Computed values

LaLuO3 (space group P21/m) was studied in DFT (PBEsol), where its ⟨d⟩ from the Lu site to its 7 NNs equals 2.332 Å.
Within PET-OMat-S (machine-learned potential), LaCdGe (space group P-6m2, No. 187) is found to have a stiffness matrix element C44 of 40.99 GPa, a Poisson's ratio from the Hill-averaged bulk and shear moduli of 0.233, a polycrystalline longitudinal elastic wave velocity vl of 3.922 km/s, a transverse sound velocity vt of the polycrystalline aggregate of 2.313 km/s and a ΘD (elastic) of 257.1 K.
PdCuSnBi (space group Pmm2, No. 25) was studied in DFT (PBEsol) (remark: doubtful: it includes the strain energy of another functional's geometry), where its formation energy per atom equals -0.17 eV atom⁻¹.
Within vdW-DF-C09, rhombohedral Sb (space group R-3m) (-1% biaxial strain in the (10-10) plane) is found to have a theoretical band gap Eg of 0.00 eV. Measurements on unstrained Sb (amorphous) find a band gap of 0.1 eV.
Within DFT (PBEsol), A-type Y2O3 (space group P-3m1) (+1.5% shear strain between [11-20] and [0001]) is found to have a min. optical phonon freq. at Γ (imag. as negative) of 139.7 1/cm and a direction-averaged optical dielectric constant of 4.503. Measurements on unstrained Y2O3 (Ia-3) find an electronic permittivity of 3.64.
Si7C3 (space group Imm2, No. 44) (at 16 gigapascals) was studied in DFT (r2SCAN), where its density of electronic states g(E) within roughly 0.2 eV on either side of the Fermi level equals 0.253 states/eV per atom.
Within PBE0, Pb2TiSnO6 (space group Pmm2, No. 25) is found to have a theoretical band gap Eg of 4.13 eV.
Within DFT (PBEsol), PdIr (space group R-3m) (-1.2% biaxial strain in the (0001) plane) is found to have a density of electronic states g(E) within roughly 0.2 eV on either side of the Fermi level of 1.267 states/eV per atom, an average vF of 4.028 10⁵ m/s, an elastic strain energy of 8.075 meV atom⁻¹ and an avg. in-plane stress (+ = tension) of -7.641 GPa.
Within DFT (PBE), MoTiV2O8 (space group Cm, No. 8) (remark: doubtful: it includes the strain energy of another functional's geometry) is found to have a formation energy per atom of -2.44 eV atom⁻¹.
MnFePt2 (space group P4/mmm, No. 123) (constrained to the MnFeNi2 lattice) was studied in DFT (PBEsol) (remark: doubtful), where its total density of states (TDOS) at EF equals 1.033 states/eV per atom, its average vF equals 3.686 10⁵ m/s and its spin polarization near the Fermi level equals 35.00 %.
Within DFT (PBE), Cu2O (space group Pn-3m) (+4.5% shear strain between [001] and [110]) is found to have a mean nearest-neighbour distance of 1.865 Å, a shortest Cu–X distance (X in the first shell) of 1.863 Å and a d_max from Cu to its first coordination shell of 1.870 Å.
Ru2Ni2CuAl5 (space group P2/m, No. 10) (+2.4% strain along the [001] axis, no transverse cell relaxation) was studied in revTPSS, where its theoretical band gap Eg equals 0.00 eV.
Within DFT (PBEsol), TiTa (space group Cmmm, No. 65) is found to have an a-axis lattice constant of 3.229 Å, a b-axis length of 4.592 Å, a lattice constant c of 4.595 Å, a D_calc of 11.15 g/cc and a mean nearest-neighbour distance of 2.807 Å.
Within DFT (PBEsol), rutile GeO2 (uniaxially strained by -2.4% along [001]) is found to have an a-axis lattice constant of 4.465 Å, a lattice constant c of 2.818 Å, a D_calc of 6.186 g/cc, a mean nearest-neighbour distance of 1.865 Å, a shortest O–X distance (X in the first shell) of 1.865 Å and a d_max from O to its first coordination shell of 1.935 Å. As measured, unstrained GeO2 (rutile, P42/mnm) has a = 4.39, c = 2.86 Å. As measured, unstrained GeO2 (α, tetragonal, P42/mnm) has a density of 6.239 g/cm³ (293 K).
HfNb4C2N3 (space group R3m, No. 160) was studied in PET-MAD-S 1.6 (machine-learned potential), where its G_VRH equals 118.8 GPa, its Hill-averaged Young's modulus equals 310.5 GPa, its stiffness matrix element C11 equals 420.5 GPa, its stiffness matrix element C12 equals 183.1 GPa, its stiffness matrix element C13 equals 207.4 GPa and its stiffness matrix element C33 equals 376.5 GPa.
Within DFT (PBEsol), KMgHBr2 (space group Pmmm, No. 47) is found to have an effective mass of electrons of 0.37 mₑ.
Hg2Zn5S6Te (space group R3m) was studied in DFT (PBEsol), where its a-axis lattice constant equals 3.948 Å, its lattice constant c equals 68.62 Å, its D_calc equals 5.636 g/cc, its mean nearest-neighbour distance equals 2.377 Å, its shortest Zn–X distance (X in the first shell) equals 2.285 Å and its d_max from Zn to its first coordination shell equals 2.623 Å.
Within DFT (PBEsol), Al4PAs2Sb (space group Pmm2, No. 25) (+2.4% strain along the [100] axis, no transverse cell relaxation) (remark: doubtful) is found to have a static dielectric constant ε0 of 12.3.
Within PBE0@PBE, GeSi3O8 (space group C2, No. 5) (biaxially strained by -2.25% in the (001) plane) is found to have a theoretical band gap Eg of 7.56 eV.
SrZrFe4 (space group F-43m, No. 216) (at 12 gigapascals) was studied in DFT (PBE), where its a-axis lattice constant equals 7.037 Å, its D_calc equals 7.667 g/cc, its mean nearest-neighbour distance equals 2.623 Å, its shortest Sr–X distance (X in the first shell) equals 2.919 Å, its d_max from Sr to its first coordination shell equals 3.047 Å and its volume change equals -10.80 %.
Ta2VC3 (space group Immm, No. 71) (biaxially strained by +1.2% in the (001) plane) was studied in DFT (r2SCAN), where its a-axis lattice constant equals 3.137 Å, its b-axis length equals 4.440 Å, its lattice constant c equals 9.225 Å, its D_calc equals 11.60 g/cc, its mean nearest-neighbour distance equals 2.179 Å and its shortest V–X distance (X in the first shell) equals 2.172 Å.
Within DFT (PBE), Ba2LaTaO6 (space group C2/m, No. 12) (remark: doubtful) is found to have an effective mass of electrons of 0.79 mₑ.
WZ InP was studied in vdW-DF-C09, where its bulk modulus K equals 64 GPa. As measured, InP (F-43m) has a bulk modulus of 72.47 GPa.
Zn2GaAl3O8 (space group Cm, No. 8) (biaxially strained by +0.8% in the (100) plane) was studied in SevenNet-0 (machine-learned potential), where its V/N equals 10.4 Å³/atom.
HfTiN2 (space group Pmmn, No. 59) (biaxially strained by +3% in the (001) plane) was studied in DFT (PBE), where its density of electronic states g(E) within roughly 0.2 eV on either side of the Fermi level equals 0.387 states/eV per atom.
SnGeO4 (space group I41md, No. 109) was studied in DFT (PBEsol), where its a-axis lattice constant equals 6.527 Å, its lattice constant c equals 6.106 Å, its D_calc equals 6.519 g/cc, its mean nearest-neighbour distance equals 1.914 Å, its shortest Sn–X distance (X in the first shell) equals 2.027 Å and its d_max from Sn to its first coordination shell equals 2.066 Å.
TlPbI3 (space group Pm-3m) was studied in revTPSS, where its theoretical band gap Eg equals 1.24 eV. Measurements on TlPbI3 (perovskite-like) find a band gap of 2.3 eV.
Fe2SSe (space group P21/m, No. 11) was studied in DFT (PBEsol) (remark: doubtful), where its density of electronic states g(E) within roughly 0.2 eV on either side of the Fermi level equals 0.491 states/eV per atom.
Sr4SbNbS8 (space group C2/m, No. 12) was studied in PET-OMat-S (machine-learned potential), where its formation energy per atom equals -1.35 eV atom⁻¹.
Within PBE+D3(BJ), Ta4WS8 (space group P-3m1) is found to have a V/N of 17.2 Å³/atom.
Within DFT-LDA, S (space group Pnnm, No. 58) is found to have a V/N of 23.0 Å³/atom. In the lab, it shows a volume of 26.05 Å³/atom (diffraction).
Within rev-vdW-DF2, Hf2ZrNbO8 (space group P-4m2, No. 115) (biaxially strained by +1% in the (110) plane) is found to have a theoretical band gap Eg of 0.00 eV.